Calculations on Fe1 Sb2 in Pnnm with MACE-MPA-0 (machine-learned potential) yield a volume of 20.2 Å³ per atom. In the lab, it shows a volume of 20.32 Å³/atom (diffraction). Calculations on Co2AsPS2 in Pm with r2SCAN yield a volume of 14.0 Å³ per atom.